Calculated properties

formula; symmetry; case; functional; remark; result; measured
YVGe; P4/nmm; (100) surface, 5.8 Å film; DFT-r2SCAN; doubtful; surface energy 1.66 J/m2; -
LiTaIrAl; F-43m, cubic; (110) surface, 10.8 Å thin film; DFT-PBEsol; -; surface energy 2.50 J/m2; -
TaTcIrAl; F-43m; (110) surface, 10.9 Å film; r²SCAN+SOC; -; work function 4.69 eV; -
tetragonal CuRh2O4; -; Se_{O} defect, 1-in-16 replacement; DFT-r2SCAN; -; "lattice constant a 6.132 Å; lattice constant c 8.507 Å; mean distance from the doped site to its 4 nearest neighbours 2.309 Å; change in volume per atom 3.925 %"; -
ZrPd5Zn4; P4/mmm; -; HSEsol; -; density of states within about 0.2 eV of the Fermi level 0.368 states/eV per atom; -
CdZnSi2P4; I-4; Hg substituting for Cd, 1 in 5; GAM; -; substitution energy 0.74 eV; -
GeSe; -; Al_{Ge} defect in a sheet, 6.25% Al-doped; DFT-r2SCAN; -; "net spin moment of the cell 1 μB; largest spin moment on one atom 0.255 μB"; -
SrIn4Ga3; P4/mmm; neutral Sr vacancy, 32-atom cell; DFT-r2SCAN; -; "mean outward shift of the defect site's first shell of neighbours -0.045 Å; largest shift of a host atom 0.149 Å"; -
MgHgZn2S4; R3m, rhombohedral; (11-20) surface, 7.8 Å thin film; DFT-PBEsol; -; ionization energy 5.88 eV; -
In2Ga3Al2N7; Cm, monoclinic; -; DFT-PBEsol; -; "shear modulus (Hill average) 87.28 GPa; Young's modulus (Hill average) 223.9 GPa; Poisson's ratio (Hill average) 0.283; Vickers hardness (empirical estimate) 13.18 GPa"; -
In4NAs2Sb; Cm; -; DFT-r2SCAN; -; "lattice constant a 7.251 Å; lattice constant b 4.181 Å; lattice constant c 14.01 Å; density 5.823 g/cm³; mean distance to the nearest neighbour 2.497 Å; mean distance from Sb to its 4 nearest neighbours 2.781 Å"; -
BaSr3Zr4O12; Pm, monoclinic; Nb_{Zr} defect (site 1 of 2), 1-in-8 replacement; DFT-r2SCAN; -; substitution energy 3.01 eV; -
LaAuSi; P-6m2, hexagonal; -; DFT-PBEsol; -; lowest optical phonon at the zone centre (negative if imaginary) 67.53 cm⁻¹; -
SrCuO2; Cmmm, orthorhombic; -; HSE12s+SOC; -; theoretical band gap 0.00 eV; SrCuO2 (Cmcm): band gap = 1.42 eV (single crystal, 300 K, polarized absorption)
Nb4AlC3; P63/mmc; P substituting for C (site 1 of 2), 16.7% P; DFT-HSE06; -; density of states within about 0.4 eV of the Fermi level 0.329 states/eV per atom; -
RuCo2Ni2; C2/m, monoclinic; (100) surface, 7.2 Å thin film; DFT-r2SCAN; doubtful: it includes the strain energy of another functional's geometry; surface energy 2.48 J/m2; -
Hf3Zr3NiSb2; P31m, trigonal; neutral Ni_{Hf} defect, 27-atom simulation cell, with respect to the elemental phases; DFT-HSE06; doubtful: it includes the strain energy of another functional's geometry; formation energy 1.42 eV; -
LiInSi2O6 pyroxene; -; -; DFT-r2SCAN; -; "lattice constant a 9.815 Å; lattice constant b 9.114 Å; lattice constant c 5.396 Å; density 4.026 g/cm³; mean distance to the nearest neighbour 1.705 Å; β of the conventional cell 110.6 °"; a = 9.807, b = 9.055, c = 5.383 Å (powder, 295 K, X-ray diffraction, on the paper's own axes)
Fe2Ni9Cu; P4/mmm, tetragonal; -; DFT-PBEsol; -; "density of states within about 0.4 eV of the Fermi level 0.929 states/eV per atom; spin polarisation near the Fermi level -52.32 %; largest spin moment on one atom 2.799 μB"; -
Tl2VF6; Fm-3m, cubic; -; optB88-vdW; -; "density of states within about 0.4 eV of the Fermi level 0.461 states/eV per atom; spin polarisation near the Fermi level 99.88 %; largest spin moment on one atom 0.927 μB"; -
In2AlN2P; Imm2, orthorhombic; (010) surface, 5.0 Å thin film; DFT-HSE06; -; theoretical band gap 0.00 eV; -
Hf2MnCo3; R-3m, rhombohedral; -; DFT-PBEsol; -; net magnetic moment 0.42 μB/atom; -
AgInBi; F-43m; neutral Bi vacancy, 24-atom cell; r²SCAN+D3(BJ)-ATM+SOC; -; density of states within about 0.4 eV of the Fermi level 0.420 states/eV per atom; -
PtFeO2; -; (11-20) film, about 8 Å thick (on the ordered crystal's own axes), with Co for the outermost Fe; DFT-r2SCAN; -; theoretical band gap 0.00 eV; -